Simulation summary

1. cubic ZnCdGa4O8 [F-43m, cubic], under biaxial strain of -3% in the (001) plane: SevenNet-l3i5 (machine-learned potential) cell volume per atom 11.2 Å³ per atom
2. D022 NbPd3, under biaxial strain of +0.8% in the (100) plane: PET-OMat-S (machine-learned potential) cell volume per atom 15.7 Å³ per atom [observed: unstrained NbPd3 (I4/mmm): volume = 15.01 Å³/atom (diffraction)]
3. monoclinic Hf5NbC6 [C2/m, monoclinic], under biaxial strain of +1.2% in the (001) plane: DFT-r2SCAN cell volume per atom 12.4 Å³ per atom
4. tetragonal RuCo4Si10 [I4/mmm, tetragonal], under biaxial strain of +1% in the (001) plane: PET-OMat-S (machine-learned potential) cell volume per atom 13.4 Å³ per atom
5. monoclinic Ba2SrTi3O9 [Cm, monoclinic], under biaxial strain of +1.5% in the (001) plane: DFT-PBEsol cell volume per atom 12.7 Å³ per atom
6. In3Ga3As5Sb [Cm], +2.25% uniaxial strain along [010]: DFT-PBE cell volume per atom 27.9 Å³ per atom
7. monoclinic ZrTi7N8 [C2/m, monoclinic], under biaxial strain of -1% in the (001) plane: DFT-PBEsol cell volume per atom 9.5 Å³ per atom
8. orthorhombic SnSiO4 [Cmmm, orthorhombic]: vdW-DF-cx cell volume per atom 10.2 Å³ per atom
9. RbTi2CP [P4mm]: PET-MAD-S 1.6 (machine-learned potential) cell volume per atom 23.1 Å³ per atom
10. Au [Fm-3m], -0.75% biaxial strain in the (001) plane: DFT-PBEsol cell volume per atom 17.0 Å³ per atom [observed: unstrained Au (Fm-3m): volume = 16.88 Å³/atom (293 K, diffraction)]
11. 4H-ZnS, initial space group P63mc: DFT-PBEsol cell volume per atom 19.2 Å³ per atom [observed: volume = 19.81 Å³/atom (4-layer polytype, diffraction)]
12. hexagonal TaNb2P3 [P-6m2, hexagonal]: DFT-PBE cell volume per atom 16.1 Å³ per atom
13. trigonal Ge3Si [P3m1, trigonal]: DFT-PBE cell volume per atom 22.8 Å³ per atom
14. tetragonal SrPd2Sb2 [I4/mmm, tetragonal], 8 GPa: DFT (LDA) cell volume per atom 21.0 Å³ per atom
15. MgCdF4 [Cmmm], +0.5% biaxial strain in the (001) plane: DFT-PBEsol cell volume per atom 13.2 Å³ per atom
16. tetragonal Ru2PtAgAl [I4mm, tetragonal], uniaxial strain ε = +4.5% along [110]: MS2 cell volume per atom 14.5 Å³ per atom
17. rhombohedral HfTaO4 [R-3m, rhombohedral], uniaxial strain ε = -0.5% along [0001]: PET-MAD-S 1.6 (machine-learned potential) cell volume per atom 10.5 Å³ per atom
18. orthorhombic SiO2 [C222_1, orthorhombic], under biaxial strain of +2% in the (001) plane: DFT-PBE cell volume per atom 16.4 Å³ per atom [observed: unstrained SiO2 (C2221): volume = 15.08 Å³/atom (diffraction)]
19. CoNi2Cu [P2/m]: DFT-PBEsol cell volume per atom 10.6 Å³ per atom
20. tetragonal La2FeAlO6 [P4/mmm, tetragonal], 5 GPa: PET-OMat-S (machine-learned potential) cell volume per atom 11.0 Å³ per atom
21. monoclinic Zr6CN5 [P2/m, monoclinic]: DFT-PBEsol cell volume per atom 12.0 Å³ per atom
22. monoclinic BaBiO3 [C2/m, monoclinic]: SevenNet-0 (machine-learned potential) cell volume per atom 17.2 Å³ per atom [observed: volume = 16.42 Å³/atom (diffraction)]
23. PbCl2-type ThS2 [Pnma]: DFT-PBEsol cell volume per atom 21.7 Å³ per atom [observed: volume = 22.29 Å³/atom (diffraction)]
24. orthorhombic ScBa2Cu3O7 [Pmmm, orthorhombic]: DFT-r2SCAN cell volume per atom 12.8 Å³ per atom